## ordered Ga<sub>0.5</sub>Al<sub>0.5</sub> (space group #166), +1.5% biaxial strain in the (10-10) plane
PBE results
density of states within about 0.2 eV of the Fermi energy: 0.413 states/eV per atom

## RuNiAl2 (space group P4/mmm)
revPBE results
density of states within about 0.2 eV of the Fermi energy: 0.345 states/eV per atom
average v<sub>F</sub>: 5.341 10⁵ m/s

## ZnAl2 (space group P-3m1)
PBEsol results
density of states within about 0.2 eV of the Fermi energy: 0.349 states/eV per atom
average v<sub>F</sub>: 12.82 10⁵ m/s

## CsMn<sub>2</sub>P<sub>2</sub> (space group #139), -1.6% biaxial strain in the (001) plane
PBEsol results
density of states within about 0.2 eV of the Fermi energy: 0.670 states/eV per atom
spin polarisation near the Fermi level: -59.10 %
largest local spin magnetic moment μ<sub>spin</sub>: 1.726 μB
energy difference ΔE with respect to the unstrained lattice: 4.546 meV atom⁻¹
mean in-plane stress (negative in compression): -2.018 GPa
measured: unstrained CsMn2P2 (I4/mmm): ordered moment = 2.94 μB (for Mn, 3.5 K, neutron powder diffraction)

## TaMoN<sub>2</sub> (space group #44)
vdW-DF-cx results
density of states within about 0.2 eV of the Fermi energy: 0.348 states/eV per atom
average v<sub>F</sub>: 5.013 10⁵ m/s

## MoGeSi (space group Cmcm), -2% biaxial strain in the (010) plane
r2SCAN+rVV10 results
density of states within about 0.2 eV of the Fermi energy: 0.112 states/eV per atom

## Pd<sub>3</sub>Cu<sub>3</sub>Ge<sub>2</sub> (space group #166), at 4 GPa
PBEsol results
density of states within about 0.2 eV of the Fermi energy: 0.351 states/eV per atom

## Mo<sub>2</sub>CoNiSi<sub>2</sub> (space group #166)
PBEsol results
density of states within about 0.2 eV of the Fermi energy: 0.672 states/eV per atom

## Sc<sub>2</sub>YN<sub>3</sub> (space group #139)
PBEsol results
density of states within about 0.2 eV of the Fermi energy: 0.026 states/eV per atom
modulus of rigidity (Hill average): 145.9 GPa
isotropic Young's modulus in the Voigt–Reuss–Hill (VRH) scheme: 349.0 GPa
single-crystal elastic constant C11: 384.3 GPa
single-crystal elastic constant C12: 92.61 GPa
single-crystal elastic constant C13: 93.86 GPa

## FeB-type TiSi (space group Pnma), +2% uniaxial strain along [001], other dimensions held
PBE results
density of states within about 0.2 eV of the Fermi energy: 0.332 states/eV per atom

## ZnPTe<sub>3</sub> (space group #148), on the lattice of MnPTe3
rev-vdW-DF2 results
remark: doubtful
density of states within about 0.2 eV of the Fermi energy: 0.146 states/eV per atom

## SrNiOTe (space group #63)
PBE results
density of states within about 0.2 eV of the Fermi energy: 0.340 states/eV per atom